crystal; space group; system; theory; volume [Å³/atom]; experiment
TiSi; Cmmm; -; PBEsol; 14.1; -
simple cubic tin; -; initialized in the R-3m phase; GFN1-xTB (tight binding); 24.4; Sn (I41/amd): volume 27.05 Å³/atom (diffraction)
1T-Li2MnO2; -; -; CHGNet 0.3.0 (machine-learned potential); 9.6; volume 9.38 Å³/atom (diffraction)
CsLiTeO4; I-4; -; LDA; 19.0; -
rock-salt YBi; Fm-3m; -; PBEsol; 30.3; -
CdZnSe2; R3m; -; LDA; 24.2; -
PbSnSTe; C2/m; uniaxial strain ∥ [010]: -0.5%; PET-MAD-S 1.6 (machine-learned potential); 29.6; -
Nb2VW3; Cmmm; -; PBEsol; 15.7; -
Al4HfZrC5; R3m; biaxially strained by +3% in the (0001) plane; r2SCAN; 12.5; -
Sr2CaF6; Immm; biaxially strained by +3.6% in the (001) plane; PBE+D3; 16.0; -
GaAlN2; Pmn21; -; PBE; 11.2; -
Ag4CuInSn2; Pm; -2% biaxial strain in the (010) plane; PBEsol; 19.3; -
RbInHf2O6; I-42m; at 4 GPa; PET-OMAD-S+D3(BJ) (machine-learned potential); 12.5; -
Ge5S2Se3; R-3m; -; PBE; 21.6; -
Hf2Si4C5; R-3m; -; rVV10; 12.0; -
Co2HfSi2; I4/mmm; biaxially strained by -2.4% in the (001) plane; PBEsol; 12.6; -